Q: What does PBE+U give for Rb3GdF6 (space group Fm-3m)?
A: The volume is 23.5 Å³ per atom.

Q: What does PBEsol give for ZnNaP (space group P4/nmm) (+3% strain applied along the [001] axis) (remark: without LO-TO splitting)?
A: The highest zone-center phonon frequency is 289 cm⁻¹.

Q: What does PBE give for NiPt2Pd (space group Pmmm)?
A: The net magnetic moment is 0.43 μB per atom.

Task: estimate the PET-MAD-S 1.6 (machine-learned potential) result for an atomically thin sheet of SnCuO2 (biaxially strained in plane by -1.5%).
Answer: energy relative to the unstrained cell 5.968 meV/atom and mean in-plane stress, positive in tension -1.821 N/m

Q: What does PBE+D3 give for In4Te2SeS (space group P3m1) (P3m1 ordering, 0% unlike pairs) (remark: doubtful: it includes the strain energy of another functional's geometry)?
A: The energy relative to the P3m1 order with 25% unlike pairs is -0.565 meV/atom.

Q: What does rSCAN give for Ni2RuFe2 (space group I4mm)?
A: The net magnetic moment is 1.26 μB per atom.

Task: estimate the r²SCAN result for HgCd3S4 (space group P3m1) (cell parameters taken from Cd3HgSe4).
Answer: lowest optical phonon at the zone centre (negative if imaginary) 27.00 cm⁻¹

Q: What does HSE06 give for WZ indium monoarsenide (biaxially strained by -3% in the (0001) plane)?
A: The calculated band gap is 0.52 eV.
In experiments on InAs (wurtzite, P63mc), the band gap is 0.44 eV (nanostructure, 300 K, polarized photocurrent spectroscopy).

Q: What does LDA+SOC give for SnGe (space group F-43m) (remark: doubtful)?
A: The density of states within about 0.2 eV of the Fermi level is 0.079 states/eV per atom.

Q: What does optB88-vdW give for WSSe (space group P-6m2)?
A: The calculated smallest direct gap is 0.740 eV.
In the lab, WSSe (alloy, P63/mmc) shows an optical gap of 1.77 eV (1 layer, micro-photoluminescence peak).

Task: estimate the MACE-MPA-0 (machine-learned potential) result for Mg2ZnHgSTe3 (space group Pmm2) (-1% biaxial strain in the (001) plane).
Answer: volume 30.9 Å³ per atom

Task: estimate the PBE+D3(BJ) result for NbPI (space group P-6m2) (on the lattice of NbPBr) (remark: without LO-TO splitting).
Answer: highest zone-center phonon frequency 339 cm⁻¹

Task: estimate the r²SCAN result for Ti2AlCuO6 (space group R3) (biaxially strained by +2.4% in the (0001) plane) (remark: doubtful).
Answer: mean electronic relative permittivity 7.918 and long-wavelength refractive index (mean over directions) 2.814

Task: estimate the LDA result for FeZrRbAs2 (space group I-4m2) (FM).
Answer: density of states within about 0.4 eV of the Fermi level 0.655 states/eV per atom, spin polarisation near the Fermi level -68.95 % and largest spin moment on one atom 2.696 μB

Q: What does PBEsol give for SnKCsF6 (space group P3m1)?
A: The lowest optical phonon at the zone centre (negative if imaginary) is 23.83 cm⁻¹.

Q: What does LAK give for platinum monosilicide (space group P2_13)?
A: The density of states within about 0.2 eV of the Fermi level is 0.171 states/eV per atom.